Computed values

compound; space group; case; theory; result; lab value
BaPbZrO4; Cm; -; HSE06; net magnetic moment 0.00 μB/atom; -
Ag2Fe2MgS5; Cmc21; -; r2SCAN; net magnetic moment 0.00 μB/atom; -
Mn5As2Te2; P-3m1; -; HSE06; calculated least direct gap 1.75 eV; -
Ba3O12Th3Y2; P-3m1; -; HSE06; calculated band gap 3.86 eV; -
Rb3Mo2Cl9; P-3m1; -; r2SCAN+U; volume 28.1 Å³/atom; Rb3Mo2Cl9 (P63/mmc): volume 27.00 Å³/atom (diffraction)
TaTiZn; P4/nmm; -; r2SCAN; calculated band gap 0.00 eV; -
MgIn2S4 (magnesium indium sulfide); I-4; -; an optimally tuned hybrid with spin-orbit coupling; calculated band gap 3.67 eV; -
B2TiW; Amm2; -; r2SCAN; volume 10.2 Å³/atom; -
CNV2; P4/mmm; non-spin-polarized; r2SCAN; bulk modulus 331 GPa; -
ZnIn2Se4 (zinc indium selenide); I-4; start: r²SCAN; GW (G0W0@r2SCAN); calculated band gap 2.22 eV; band gap 1.82 eV (defect chalcopyrite, photoelectric)
Cl6Rb2Se; Fm-3m; -; a fit to the RPA's screening (on r2SCAN's bands); inverse range of the screening 1.25 Å⁻¹; -
Ti4Fe2Ge3; Amm2; -; PBE; volume 14.9 Å³/atom; -